First-principles data

Zr₂CuGeSi₃ (space group Cmcm), (150) slab by DFT-r2SCAN → E_surf 1.72 J/m^2
MnAl₂ (space group I4/mmm) by DFT-r2SCAN → E 147 GPa
Zn₃Al₂Te₆ (space group R3), (101̄1) slab by DFT-r2SCAN → E_surf 0.44 J/m^2
Ti₂Mn₃Ge (space group P6₃/mmc) by DFT-r2SCAN → shear modulus G 92 GPa, E 209 GPa
CsBa₂Cr₂F₁₁ (space group I4/mmm) by r²SCAN+U → volume 17.2 Å³ per atom; vs experiment: volume = 17.24 Å³/atom (293 K, diffraction)
SrFeC (space group P4/nmm) by r²SCAN+rVV10 → density 4.75 g/cm3, energy relative to the most stable decomposition products 167 meV/atom, cohesive energy 4.80 eV/atom, DOS(EF) 0.25 per eV per atom
tetragonal BaO₂ by r²SCANh → magnetic moment per atom 0.00 Bohr magnetons per atom
CaSnSe2 (space group I41/amd) by r²SCAN+rVV10 → ΔEf -1.37 eV/atom
HfGe2O6 (space group C2/c) by DFT-r2SCAN → volume 14.0 Å³ per atom
ordered Ge₀.₃₁₂₅Si₀.₆₈₇₅ (space group P1) by DFT-r2SCAN → magnetic moment per atom 0.00 Bohr magnetons per atom
Mg₂Ga (space group P6̄2c) by DFT-r2SCAN → B0 52 GPa
Cu₂NiSiO₅ (space group C2/m) by r²SCAN+U → largest local moment 1.71 Bohr magnetons, magnetic polarization J 0.00 T, E(lowest non-FM order) − E(FM) -6 meV per magnetic atom
MgPt2Si2 (space group P4/nmm) by DFT-r2SCAN → magnetic moment per atom 0.00 Bohr magnetons per atom
LiPH2Se2 (space group C2/m) by DFT-r2SCAN → density 2.84 g/cm3, energy relative to the most stable decomposition products 1 meV/atom, cohesive energy 2.89 eV/atom
Ti₆MnRu₅ (space group Immm), (100) slab, nonmagnetic calculation by DFT-r2SCAN → E_surf 2.90 J/m^2
Zr6CoAl2 (space group P-62m) by DFT-r2SCAN (remark: the magnetic order is undecided) → magnetic moment per atom 0.14 Bohr magnetons per atom
BaLa2O4 (space group Fd-3m), (311) surface by DFT-r2SCAN → E_surf 0.83 J/m^2
BaCaBiF₇ (space group P2₁/c), (011) slab by r²SCAN+rVV10 → E_surf 0.59 J/m^2
Ce₆Mg₂₃Si (space group Fm3̄m) by DFT-r2SCAN → shear modulus G 24 GPa, E 59 GPa
MgBe2Se3 (space group Cc) by diffusion Monte Carlo on cohesion (with LDA's fixed nodes, against r²SCAN+rVV10) → DMC correction to the cohesive energy -0.21 eV/atom
Al₃BC₃ (space group P6₃/mmc), (213̄0) slab by DFT-r2SCAN → E_surf 1.94 J/m^2
SrMnO₃ (space group Pm3̄m) by DFT-r2SCAN → B0 193 GPa; vs experiment: SrMnO3 (6-layer polytype, P63/mmc): bulk modulus = 143.7 GPa (powder, synchrotron XRD in diamond anvil cell)
RbAg₂I₃ (space group Cmcm) by r²SCAN+rVV10 → B0 16 GPa
AgAsSe (space group Pbcn) by DFT-r2SCAN → volume 25.4 Å³ per atom
Rb₂Sr₃I₈ (space group R3̄m) by DFT-r2SCAN → shear modulus G 4 GPa, E 10 GPa
InAl₂As₃ (space group Cc) by r²SCAN+rVV10 → magnetic moment per atom 0.00 Bohr magnetons per atom
ZnInAsSe (space group P4̄m2), (113) slab by r²SCAN+rVV10 → E_surf 0.76 J/m^2
LiMgSbO4 (space group Imma) by r²SCAN+rVV10 → density 4.59 g/cm3, energy relative to the most stable decomposition products 33 meV/atom, cohesive energy 4.73 eV/atom
Cu2CdBr4 (space group I-42m) by r²SCAN+rVV10 → shear modulus G 8 GPa, E 22 GPa
In2AlSb3 (space group Imm2), (010) surface by r²SCAN+rVV10 → E_surf 0.57 J/m^2
NdFe4B4 (space group P42/n) by DFT-r2SCAN → ΔEf -0.30 eV/atom
TaReSi (space group Ima2) by r²SCAN+DMFT at 600 K with a fixed double counting → minimum of the magnetic-ion character at the VBM and at the CBM (DMFT, 0 if gapless or if the gap is set by a wide band) 0.00 %